Compound; Symmetry; Case; experimental value; Functional; Remark; Result
CsMn2P2; I4/mmm; -; a = 4.098, c = 14.215 Å (diffraction); GGA-PBE; -; "lattice constant a 3.818 Å; lattice constant c 14.81 Å; density 4.687 g/cm³; mean distance to the nearest neighbour 2.554 Å; shortest distance between two atoms 2.280 Å"
HfZr2Ti2N5; Cm; C substituting for N (next to 1 Hf, 1 Ti and 4 Zr), 1 in 15; -; r²SCAN; -; "lattice constant a 10.46 Å; lattice constant b 3.160 Å; lattice constant c 7.736 Å; mean distance from the doped site to its 6 nearest neighbours 2.243 Å; change in volume per atom 0.492 %"
scheelite hafnium germanate; -; substitutional Zr on the Hf site, substitution level 1/4; -; GGA-PBE; -; "lattice constant a 4.894 Å; lattice constant c 10.62 Å; mean distance from the doped site to its 8 nearest neighbours 2.220 Å; change in volume per atom 0.475 %"
paraelectric antimony sulfide iodide; -; substitutional Se on the I site, substitution level 1/8; -; r2SCAN+D3(BJ); -; "lattice constant a 8.631 Å; lattice constant b 4.062 Å; lattice constant c 10.18 Å; mean distance from the doped site to its 2 nearest neighbours 2.765 Å; change in volume per atom -1.251 %"
WMo; P2/m, No. 10; -; -; GGA-PBEsol; -; "lattice constant a 2.723 Å; lattice constant b 4.445 Å; lattice constant c 7.703 Å; density 14.95 g/cm³; mean distance to the nearest neighbour 2.718 Å; β of the conventional cell 90.08 °"
fluorite-type CoSi2; Fm-3m; As substituting for Si, 1 in 16; -; GGA-PBE; -; "lattice constant a 5.390 Å; mean distance from the doped site to its 4 nearest neighbours 2.342 Å; change in volume per atom 1.031 %"
B1 calcium telluride; -; substitutional Br on the Te site, substitution level 1/16; -; GGA-PBE; -; "lattice constant a 6.371 Å; mean distance from the doped site to its 6 nearest neighbours 3.250 Å; change in volume per atom -1.029 %"
Y2Bi2Se3Te3; P1, No. 1; substitutional I on the Se site (site 1 of 3), substitution level 1/9; -; PBE+D3(BJ); -; "lattice constant a 4.218 Å; lattice constant b 7.278 Å; lattice constant c 10.33 Å; mean distance from the doped site to its 6 nearest neighbours 3.332 Å; change in volume per atom 1.829 %"
RbAgF3; Pm-3m, No. 221; -; -; r²SCAN; -; lattice constant a 4.350 Å
MgCdPI; P3m1, No. 156; substitutional As on the P site, ε_biaxial = -1%, strain plane (0001) in the ordered-cell basis, doping level 1/9; -; GGA-PBE; -; "lattice constant a 4.302 Å; mean distance from the doped site to its 4 nearest neighbours 2.565 Å"
InGa5P2As4; P3m1; -; -; GGA-PBEsol; -; "lattice constant a 3.981 Å; lattice constant c 19.80 Å"
rock-salt scandium arsenide; -; -; a = 5.48 Å (NaCl type); GGA-PBEsol; -; lattice constant a 5.414 Å
Ni2AlAs; Pmn2_1, No. 31; -; -; GGA-PBE; -; "lattice constant a 3.537 Å; lattice constant b 5.360 Å; lattice constant c 5.719 Å; density 6.719 g/cm³; mean distance to the nearest neighbour 2.368 Å; shortest distance between two atoms 2.344 Å"
Hf2CN; P2/m; H substituting for N (site 1 of 2), 1 in 6; -; r²SCAN; -; "lattice constant a 5.588 Å; lattice constant b 3.241 Å; lattice constant c 7.934 Å; mean distance from the doped site to its 6 nearest neighbours 2.340 Å; change in volume per atom 0.039 %"
LaNbO4; I41/a; -; -; GGA-PBE; -; "lattice constant a 5.432 Å; lattice constant c 11.74 Å"
HfSnO4; P-3m1, No. 164; substitutional N on the O site (next to 3 Sn), substitution level 1/16; -; PBE+D3(BJ); -; "lattice constant a 3.236 Å; lattice constant c 9.127 Å; mean distance from the doped site to its 3 nearest neighbours 2.130 Å; change in volume per atom -0.041 %"
Mg4ZnO5; R-3m, No. 166; substitutional Cu on the Zn site, substitution level 1/4; -; GGA-PBE; -; "lattice constant a 3.013 Å; lattice constant c 36.92 Å; mean distance from the doped site to its 6 nearest neighbours 2.168 Å; change in volume per atom -0.021 %"
MoWTe4; P-6m2, No. 187; -; -; rVV10; -; "lattice constant a 3.598 Å; lattice constant c 14.24 Å"
YSc2N3; Immm, No. 71; -; -; GGA-PBEsol; -; "lattice constant a 3.250 Å; lattice constant b 4.629 Å; lattice constant c 9.775 Å; density 4.988 g/cm³; mean distance to the nearest neighbour 2.257 Å; shortest distance between two atoms 2.229 Å"
PtPd2NiSi2; P-4m2, No. 115; substitutional Ag on the Pt site, substitution level 1/4; -; GGA-PBEsol; -; "lattice constant a 3.984 Å; lattice constant c 5.508 Å; mean distance from the doped site to its 10 nearest neighbours 2.672 Å; change in volume per atom 0.870 %"
CSi5; P-6m2, No. 187; -; -; r²SCAN; -; "lattice constant a 3.576 Å; lattice constant c 18.07 Å"
Sb6STe8; C2/m, No. 12; -; -; PBE+D3(BJ); -; "lattice constant a 21.94 Å; lattice constant b 4.224 Å; lattice constant c 10.18 Å; density 6.462 g/cm³; mean distance to the nearest neighbour 2.986 Å; β of the conventional cell 103.8 °"
beta-gold monoselenide; -; -; a = 8.355, b = 3.663, c = 6.262 Å (X-ray diffraction, on the paper's own axes); PBE+D3(BJ); doubtful; "lattice constant a 7.745 Å; lattice constant c 6.497 Å"
Cs2SiSe3; C2/m, No. 12; substitutional Al on the Si site, doped with 16.7% aluminum; -; GGA-PBEsol; -; "lattice constant a 14.15 Å; lattice constant b 7.306 Å; lattice constant c 10.27 Å; mean distance from the doped site to its 4 nearest neighbours 2.400 Å; change in volume per atom 0.455 %"